Computed values

Task: estimate the r2SCAN result for SnGa₃Rh₄ (I4/mmm).
Answer: ε″ (interband, 3 eV) 12 and ε″ (interband, 5 eV) 5.3

Task: estimate the r²SCAN+rVV10 shifted to the HSE06 gap result for PaCuFrSe₃ (Cmcm).
Answer: na(589 nm) 2.53, index of refraction for b-polarized light (589 nm) 2.28 and c-axis refractive index at 589 nm 2.57

Q: What does r²SCAN+rVV10 give for C₅H₆FN₃O₃ (P2₁/m)?
A: The atomic volume is 9.2 A^3/atom.
When C5H6FN3O3 (P21/m) is measured, the volume is 9.76 Å³/atom (150 K, diffraction).

Q: What does r2SCAN give for LaYNpO6 (P-31c)?
A: The E(VB) − E(VB−1) in the spin channel of the valence-band maximum is 0.00 eV and the energy offset to the valence-band maximum of the other spin channel is 0.69 eV.

Task: estimate the HSE06 result for Mo₂Ca₃Si₃O₁₂ (Ia-3d).
Answer: theoretical band-gap energy 3.40 eV

Task: estimate the r²SCAN shifted to the HSE06 gap result for LiAcCd2O4 (Cmcm).
Answer: long-wavelength limit of the optical refractive index n∞ 2.08, clamped-ion dielectric permittivity ε(∞) 4.34, n(589 nm) 2.15, zero-frequency electronic birefringence Δn(0) 0.056, birefringence at a wavelength of 589 nm 0.069 and V-number 21

Task: estimate the r2SCAN result for BiZnCa₂N (P4/mmm).
Answer: formation enthalpy -0.79 eV per atom

Task: estimate the r2SCAN result for CoTeSe (P2₁3).
Answer: volume magnetization μ0M 0.20 T and spin polarization P at the Fermi energy 94 %

Task: estimate the r2SCAN result for Co3Pt12Zn (P4/mmm).
Answer: Co 3d PDOS at EF (states/eV/Co atom) 0.56, Pt 5d PDOS at EF (states/eV/Pt atom) 0.81 and Zn 3d PDOS at EF (states/eV/Zn atom) 0.011

Q: What does r2SCAN give for Au₅Ag₂Pt (Pbam)?
A: The ε″ (interband, 3 eV) is 8.5 and the ε″ (interband, 5 eV) is 4.7.

Task: estimate the r²SCAN+rVV10 result for Ga₂CaSb₂ (P6₃/mmc).
Answer: mean net atomic charge of Ca from Bader analysis 1.41 e, mean net atomic charge of Ga from Bader analysis 0.31 e and mean net atomic charge of Sb from Bader analysis -1.02 e

Q: What does r2SCAN give for GaIn₄Ag₇ (C2/m)?
A: The Ag–Ga nearest-neighbor distance is 2.74 Å, the Ag–In nearest-neighbor distance is 2.79 Å and the shortest Ag–Ag distance is 2.87 Å.

Q: What does r2SCAN give for Eu2CdZn (P4/mmm)?
A: The magnetic moment per atom is 0.00 μB/atom.

Q: What does r2SCAN give for NiPtGe2 (P21/m)?
A: The reflectance at a wavelength of 450 nm is 50 %, the reflectance at a wavelength of 550 nm is 51 %, the reflectance at a wavelength of 633 nm is 51 % and the reflectance at a wavelength of 650 nm is 51 %.

Task: estimate the r2SCAN result for Al₃Cu₂Ca₄ (C2/m).
Answer: formation enthalpy -0.21 eV per atom

Task: estimate the r²SCAN+rVV10 result for La₄P₃S (Cmmm).
Answer: reflectance at a wavelength of 450 nm 28 %, reflectance at a wavelength of 550 nm 30 %, reflectance at a wavelength of 633 nm 29 % and reflectance at a wavelength of 650 nm 28 %

Task: estimate the r²SCAN+rVV10 result for C₁₇H₂₀O₃ (P-1).
Answer: formation energy relative to the convex hull 153 meV per atom, cohesive energy Ec 4.86 eV per atom and density ρ 1.35 g/cm3

Task: estimate the r²SCAN shifted to the HSE06 gap result for magnesium aluminum oxide (Cm).
Answer: direct-transition absorption onset at α = 1 × 10⁴ cm⁻¹ 6.82 eV, theoretical onset–gap separation (E_onset − E_gap) 0.34 eV, direct-transition absorption onset at α = 10 × 10⁴ cm⁻¹ 7.58 eV, optical absorption coefficient for vertical transitions at a wavelength of 589 nm 0.00 per μm and ideal PCE at 0.5 μm absorber thickness (direct transitions only) 0.0 %

Task: estimate the r²SCAN+U+rVV10 result for VI2Br (C2/m).
Answer: theoretical smallest valence-to-conduction band separation at the same k-point 0.51 eV and theoretical energy gap including spin-orbit interaction 0.44 eV

Task: estimate the r²SCAN+U result for FeGd₂LiO₆ (R-3).
Answer: ab-plane hole mass 3.1 m0 and effective hole mass along the crystallographic c axis 0.72 m0

Task: estimate the r²SCAN+rVV10 result for Tl2Pb3NpSe6 (C2/m).
Answer: formation energy relative to the convex hull 18 meV per atom, cohesive energy Ec 3.78 eV per atom and density ρ 8.13 g/cm3

Task: estimate the HSE06 result for La2Co2PdP4 (P-4m2).
Answer: theoretical band-gap energy 0.00 eV

Q: What does r2SCAN give for TbMgCo4 (F-43m)?
A: The main component Vzz of the EFG tensor at Tb is 0.00 ×10²¹ V/m², the main component Vzz of the EFG tensor at Mg is 0.00 ×10²¹ V/m², the main component Vzz of the EFG tensor at Co is -2.25 ×10²¹ V/m², the η of the EFG at Co is 0.00, the absolute value of the nuclear quadrupole coupling constant of cobalt is 22.8 MHz and the position of the highest-frequency peak in the cobalt NQR spectrum is 4.89 MHz.

Q: What does r²SCAN+rVV10 give for PuAg₂NaCl₆ (R-3)?
A: The theoretical band-gap energy is 1.06 eV.

Task: estimate the r2SCAN result for Ni₂La₃Ge₃ (Cmcm).
Answer: La 5d PDOS at EF (states/eV/La atom) 0.34, La 4f PDOS at EF (states/eV/La atom) 0.060, Ni 3d PDOS at EF (states/eV/Ni atom) 0.50, Ge 4s PDOS at EF (states/eV/Ge atom) 0.010 and Ge 4p PDOS at EF (states/eV/Ge atom) 0.40

Q: What does r²SCAN+U+rVV10 give for MnSrTl₂Cl₆ (R-3)?
A: The me* in the ab plane is 1.2 m0 and the electron mass parallel to the c-axis is 0.57 m0.

Task: estimate the r²SCAN shifted to the HSE06 gap result for CuLi₂N (Pnma).
Answer: na(589 nm) 3.35, index of refraction for b-polarized light (589 nm) 2.59 and c-axis refractive index at 589 nm 2.88

Q: What does HSE06 give for ThCs₃F₇ (Cm)?
A: The theoretical smallest valence-to-conduction band separation at the same k-point is 7.83 eV, the theoretical energy gap including spin-orbit interaction is 7.61 eV and the theoretical smallest same-k valence-to-conduction gap with SOC is 7.61 eV.

Q: What does r2SCAN give for Na4YSc3Se8 (R-3m)?
A: The energy separation between the two highest valence bands is 0.00 eV.

Q: What does r2SCAN give for PdFe₄W (F-43m)?
A: The ε″ (interband, 3 eV) is 21 and the ε″ (interband, 5 eV) is 11.

Q: What does r²SCAN with spin–orbit coupling give for CsRbBeCl4 (P21/m)?
A: The r2SCAN band gap with spin-orbit coupling is 6.35 eV.

Task: estimate the r2SCAN result for NbAuGa (P21/m).
Answer: resistivity–mean free path product along the worst axis 22.7 ×10⁻¹⁶ Ω m²